| formula | space group | system | functional | remark | highest-frequency Γ mode without LO–TO splitting [1/cm] | experiment |
|---|---|---|---|---|---|---|
| InMgGaO4 | R3m, rhombohedral | - | PBEsol | without LO-TO splitting | 645 | - |
| Cu2InGaO4 | P2/m | - | PBEsol | without LO-TO splitting | 679 | - |
| Cu4GeP10 | R3m, rhombohedral | - | MACE-MPA-0 (machine-learned potential) | without LO-TO splitting | 395 | - |
| ordered In0.5Ga0.5Te | I4/mcm, tetragonal | - | CHGNet 0.3.0 (machine-learned potential) | without LO-TO splitting | 157 | - |
| InAlPAs | Pmm2 | - | PBE | without LO-TO splitting | 393 | - |
| MnCo7Fe2 | P3m1, trigonal | - | PET-OMat-S (machine-learned potential) | without LO-TO splitting | 268 | - |
| LiBO2 | P2_1/c, monoclinic | - | PBEsol | without LO-TO splitting | 1461 | - |
| Ga2MnO4 | Fd-3m, cubic | - | PBEsol | without LO-TO splitting | 667 | - |
| WMoN2 | P3m1 | - | PBEsol | without LO-TO splitting | 739 | - |
| Mg4SSe2Te | P3m1 | - | PET-OMAD-S (machine-learned potential) | without LO-TO splitting | 358 | - |
| Ga2PCl | R-3m, rhombohedral | - | PET-OMAD-S (machine-learned potential) | without LO-TO splitting | 272 | - |
| ordered SnS1.25Se0.75 | Cm, monoclinic | - | PET-MAD-S 1.6 (machine-learned potential) | without LO-TO splitting | 313 | - |
| Nb2WHfN4 | P2/m, monoclinic | - | PET-OMat-S (machine-learned potential) | without LO-TO splitting | 539 | - |
| low cristobalite (SiO2) | - | -1.5% [001] uniaxial strain, lateral dimensions fixed | PBE | without LO-TO splitting | 1167 | unstrained SiO2 (P41212): highest zone-centre phonon = 1196 cm⁻¹ (powder, infrared spectroscopy) |
| Ti3SnPb2O9 | P-3m1, trigonal | - | PBEsol | without LO-TO splitting | 786 | - |
| ZrV2Si2 | I4/mmm, tetragonal | - | MACE-MPA-0 (machine-learned potential) | without LO-TO splitting | 445 | - |